{"formula": "CsTlHg2Se4", "sg": "I222, no. 23", "xc": "r2SCAN+rVV10", "conduction-band effective mass [m_e]": 0.34}
{"formula": "ZrTaW4", "sg": "F-43m, no. 216", "xc": "r2SCAN meta-GGA", "formation energy per atom [eV atom⁻¹]": -0.05}
{"formula": "(C4H6O6)(C4H4N2)", "sg": "P1, no. 1", "xc": "r2SCAN+rVV10", "energy spacing of the two uppermost valence bands [eV]": 0.36}
{"formula": "Ba3GaSb3", "sg": "Cmce, no. 64", "xc": "r2SCAN+rVV10", "centre of gravity of the occupied Sb 5s states with respect to the top of the valence band [eV]": -8.38, "number of 5p electrons per antimony atom in filled states": 4.5, "centre of gravity of the occupied Sb 5p states with respect to the top of the valence band [eV]": -1.41}
{"formula": "MgMoFe4", "sg": "F-43m, no. 216", "xc": "r2SCAN meta-GGA", "bare conduction-electron plasma energy Ep [eV]": 3.20, "energy of the lowest plasmon mode [eV]": 15.80, "solar absorptance of an opaque sample [%]": 39, "T_lum (film thickness 10 nm) [%]": 14, "mean ε2 over 800–2500 nm (interband only, no Drude term)": 48}
{"formula": "C20H12B2Br2", "sg": "P2_1/c, no. 14", "xc": "r2SCAN+rVV10", "volume per atom [Å³/atom]": 10.7, "lab value": "volume = 11.03 Å³/atom (123 K, diffraction)"}
{"formula": "La2Au4Zn5", "sg": "Fmmm", "xc": "r2SCAN meta-GGA", "Au–Zn nearest-neighbor distance [angstrom]": 2.60, "La–Au nearest-neighbor distance [angstrom]": 3.15}
{"formula": "Sr4Bi2O", "sg": "P2_1/m, no. 11", "xc": "r2SCAN+rVV10", "mean Bader basin volume V_Bader of Sr [Å^3]": 22.8, "mean Bader basin volume V_Bader of Bi [Å^3]": 64.1, "mean Bader basin volume V_Bader of O [Å^3]": 17.7}
{"formula": "CaCoRuSi2", "sg": "I-4m2, no. 119", "xc": "r2SCAN meta-GGA", "Co–Si nearest-neighbor distance [angstrom]": 2.31, "Ru–Si nearest-neighbor distance [angstrom]": 2.31, "Ca–Si nearest-neighbor distance [angstrom]": 3.14}
{"formula": "Mo2Mn4Al3C3", "sg": "C2/c, no. 15", "xc": "r2SCAN meta-GGA", "number of 4d electrons per molybdenum atom in filled states": 5.2, "barycentre of the filled part of the Mo 4d band referenced to the Fermi energy [eV]": -3.54, "number of 3d electrons per manganese atom in filled states": 5.6, "barycentre of the filled part of the Mn 3d band referenced to the Fermi energy [eV]": -2.71, "number of 3p electrons per aluminum atom in filled states": 2.3, "barycentre of the filled part of the Al 3p band referenced to the Fermi energy [eV]": -3.88}
{"formula": "LaMnNiC2", "sg": "I-4m2, no. 119", "xc": "r2SCAN meta-GGA", "lightness in the CIE L*a*b* color space": 77, "CIE 1976 a* coordinate": -6, "color parameter b*": 3, "CIELAB chroma C*": 7}
{"formula": "Tl2Pb2TeO6", "sg": "C2/m, no. 12", "xc": "r2SCAN meta-GGA", "electron effective mass along b [m_e]": 0.57, "electron m* at 18° relative to the a–b plane normal [m_e]": 0.77, "effective electron mass at 18° to the a direction [m_e]": 0.81}